Calculated properties

2H-SnS2 (P-3m1), -3% uniaxial strain along [1-100]
functional: DD-PBE0
calculated direct band gap: 2.701 eV
measured: unstrained SnS2 (P-3m1): smallest direct gap = 2.88 eV (optical measurement)

Cd2MgS3 (Immm)
functional: DD-r2SCANH
calculated direct band gap: 1.964 eV

Ca2STe2Zn (Immm)
functional: optB88-vdW
calculated direct band gap: 1.431 eV

RbCN (Pmmn)
functional: DD-PBE0
calculated direct band gap: 10.20 eV